First-principles data

We ran PBE+D3(BJ) on a free-standing 2D crystal of β-InSe (P6<sub>3</sub>/mmc, No. 194) (3 layers) and found that its EA is 4.69 eV. When InSe (layered, R3m) is measured, the electron affinity is 4.45 eV (few layers). We ran PBEsol on the (11-20) surface of RbCd4As3 (R-3m) (8.9 Å film) and found that its EA is 3.97 eV. When the (11-20) surface of InGaPAs (P3m1) (6.1 Å film) is calculated with PBEsol, the EA is 4.55 eV. When the MgZn<sub>2</sub>O<sub>3</sub> (11-20) surface (P3m1, No. 156) (6.4 Å film) is calculated with PBE, the EA is 3.77 eV. When a free-standing 2D crystal of InI is calculated with PBEsol, the EA is 2.87 eV. When the In<sub>3</sub>Al<sub>2</sub>GaP<sub>3</sub>As<sub>3</sub> (010) surface (Cm, No. 8) (6.1 Å film) is calculated with revPBE, the EA is 4.53 eV. We ran PBEsol on the TeO<sub>2</sub> (010) surface (P2<sub>1</sub>2<sub>1</sub>2<sub>1</sub>, No. 19) (9.9 Å film) and found that its EA is 2.75 eV. When a free-standing 2D crystal of 2H beta-GaSe (1 layer) is calculated with PBE+D3(BJ), the EA is 3.80 eV. In the lab, GaSe (phase not stated) shows an electron affinity of 3.35 eV. When the cotunnite-type PbF<sub>2</sub> (010) surface (7.7 Å film) is calculated with PBEsol, the EA is 2.26 eV. We ran PBE+D3(BJ) on a free-standing 2D crystal of CdCl2-type NiI<sub>2</sub> (R-3m, No. 166) (1 layer) (remark: not the ground state) and found that its EA is 4.85 eV. We ran HSE06@PBE on the (11-20) surface of wurtzite CdS (P63mc) (8.4 Å film) and found that its EA is 4.11 eV. As measured, CdS (P63mc) has an electron affinity of 4.8 eV (single crystal, photoemission). When the ordered MgS<sub>0.5</sub>Se<sub>0.5</sub> (110) surface (P4/mmm, No. 123) (8.0 Å film) is calculated with r²SCAN, the EA is 2.79 eV.